DFT results

According to SevenNet-0 (machine-learned potential), Nb2SnTi in Ama2, No. 40 has a volume per atom of 19 Å3/atom.
At the LDA level, I in P2/c, No. 13 (biaxially strained by +2% in the (001) plane) shows a volume per atom of 39 Å3/atom. When unstrained I (Cmce) is measured, the volume is 42.63 Å³/atom (diffraction).
According to BEEF-vdW, antiperovskite Co3InN has a volume per atom of 12 Å3/atom.
According to r2SCAN+SOC, Ge2NbW in P-6m2, No. 187 has a volume per atom of 16 Å3/atom.
According to OFR2, CuRhRuTa in F-43m, No. 216 has a volume per atom of 14 Å3/atom.
At the r2SCAN level, CMgTi2 in R3m, No. 160 shows a volume per atom of 15 Å3/atom.
At the HSE06 level, Ag2CdSe3SiTe in Cm, No. 8 shows a volume per atom of 27 Å3/atom.
At the r2SCAN+rVV10 level, BrTeY in Pmmn, No. 59 (biaxially strained by +2% in the (001) plane) shows a volume per atom of 36 Å3/atom.
At the EAM (force field) level, AgAlCu in P-3m1, No. 164 shows a volume per atom of 16 Å3/atom.
According to PET-OMat-S+D3(BJ) (machine-learned potential), In2Ga2SSe3 in Pm (-3% biaxial strain in the (001) plane) has a volume per atom of 25 Å3/atom.
According to PET-OMat-S (machine-learned potential), As2Co2Ta in P-3m1, No. 164 has a volume per atom of 15 Å3/atom.
According to Stillinger-Weber (force field), HgZn3S4 in Cm has a volume per atom of 21 Å3/atom.